Calculated properties

formula & space group & system & functional & theoretical band gap [eV] & experimental value \\
\hline
RbGeH3 & P21/m & - & DFT-HSE06 & 3.2 & - \\
Sc2Ni2Pb & Immm & - & DFT-r2SCAN & 0.0 & - \\
As₂F₂O₆Zr & #164 & at a pressure of 6 GPa & GW (G₀W₀@HSE06) & 7.0 & - \\
ordered GaP₀.₂As₀.₈ & #119 & ε_biax = +1.6% in the (001) plane, all other strains zero & DD-RSH-CAM & 1.2 & unstrained GaP0.2As0.8 (alloy, F-43m): band gap = 1.65 eV (300 K, direct, electroreflectance) \\
Al₂ScZr₃ & #115 & with the lattice vectors of ScZr₃Sn₂ & DFT-HSE06 & 0.0 & - \\
S₂W & #194 & with the lattice vectors of WSe₂ & evGW0@r2SCAN & 1.1 & unstrained S2W (2H, P63/mmc): band gap = 1.35 eV \\
ZrOHI & R-3m & on the lattice of ThOHI & B1WC & 3.5 & - \\
CsLuGaF7 & Amm2 & - & TPSS & 4.7 & - \\
C₆GeSi₅ & #25 & with the lattice vectors of SnSi₅C₆ & DD-PBE0 & 2.2 & - \\
BiKSe₂ & #160 & - & DFT-HSE06 & 1.6 & BiKSe2 (R-3m): optical gap = 1.09 eV (at room temperature, by diffuse reflectance, on a powder) \\
Si5C3 & R3m & -2% uniaxial strain along [0001] & DFT-HSE06 & 0.0 & - \\
SSnTe₇Zr₃ & #156 & (0001) plane strained biaxially by -2.4% & DFT-HSE06 & 0.0 & - \\